Simulation summary

Within GGA-PBEsol, Sr2CuO2I (space group R-3m) is found to have a mean atomic volume of 23 Å3/atom.
Ca2Au6In (space group Fm-3m) was studied in PET-MAD-S 1.6 (machine-learned potential), where its mean atomic volume equals 23 Å3/atom.
NbRuGe (space group P-6m2) was studied in LDA, where its mean atomic volume equals 15 Å3/atom.
VNi (space group P4/mmm) (-1% strain applied along the [001] axis) was studied in r²SCAN, where its mean atomic volume equals 12 Å3/atom.
Within HSE, InGa6N4As3 (space group R3m) (+1% biaxial strain in the (0001) plane) is found to have a mean atomic volume of 17 Å3/atom.
Within MACE-MPA-0 (machine-learned potential), CuVAl (space group I4mm) is found to have a mean atomic volume of 13 Å3/atom.
Cs3Rb2CuSbP (space group R3m) was studied in GGA-PBEsol, where its mean atomic volume equals 37 Å3/atom.
Pd3S (space group Cmcm) was studied in HISS, where its mean atomic volume equals 16 Å3/atom.
Sc3Ru2Ga (space group P4/mmm) (+1% equibiaxial strain in (001)) was studied in TM, where its mean atomic volume equals 17 Å3/atom.
VWB4 (space group Pmmm) (-2% strain applied along the [100] axis) was studied in r2SCAN+SOC, where its mean atomic volume equals 8 Å3/atom.
Within r²SCAN, Ni5Ge (space group C2/m) (-1% equibiaxial strain in (100)) is found to have a mean atomic volume of 11 Å3/atom.
Within GGA-PBEsol, Pd9AgBi2 (space group P4/mmm) is found to have a mean atomic volume of 16 Å3/atom.
Al2W2O7 (space group C2/m) (at 5 GPa) was studied in PET-OMat-S (machine-learned potential) (remark: doubtful: it relaxed to a cell whose proportions differ from the given one's by over 8%), where its mean atomic volume equals 12 Å3/atom.
MnNi7 (space group Im-3m) was studied in MEAM (force field), where its mean atomic volume equals 11 Å3/atom.
Within PET-OMat-S (machine-learned potential), ilmenite-type LiNbO3 is found to have a mean atomic volume of 12 Å3/atom. In experiments on it, the volume is 11.26 Å³/atom (diffraction).
Within GGA-PBEsol, CrPd9Au2 (space group I4/mmm) is found to have a mean atomic volume of 15 Å3/atom.
HfSiTe (space group P4/nmm) was studied in PET-MAD-S 1.6 (machine-learned potential), where its mean atomic volume equals 23 Å3/atom. As measured, HfSiTe (P4/nmm) has a volume of 21.84 Å³/atom (diffraction).
Within GGA-PBEsol, Ba2ZrSTe2Se (space group Immm) is found to have a mean atomic volume of 32 Å3/atom.
Within CHGNet 0.3.0 (machine-learned potential), wurtzite ZnTe is found to have a mean atomic volume of 30 Å3/atom. Experiment gives it a volume of 27.59 Å³/atom (diffraction).
Within HISS, Cu2UF6 (space group P321) is found to have a mean atomic volume of 13 Å3/atom.
Sr3WS6 (space group C2/m) was studied in r²SCAN, where its mean atomic volume equals 26 Å3/atom.
Au2CuZn (space group P4/mmm) was studied in GGA-PBEsol, where its mean atomic volume equals 15 Å3/atom.
TiSb (space group P213) was studied in HSE, where its mean atomic volume equals 19 Å3/atom. Experiment gives TiSb (P63/mmc) a volume of 22.91 Å³/atom (diffraction).
Co2O3 (space group Ia-3) was studied in vdW-DF-C09, where its mean atomic volume equals 9 Å3/atom.